Simulation summary

CdI2-type SnSe2, uniaxial strain ∥ [1-100]: +2.25% | rVV10 | volume per atom 27.2 A^3/atom [experimental value: unstrained SnSe2 (P-3m1): volume 25.74 Å³/atom (diffraction)]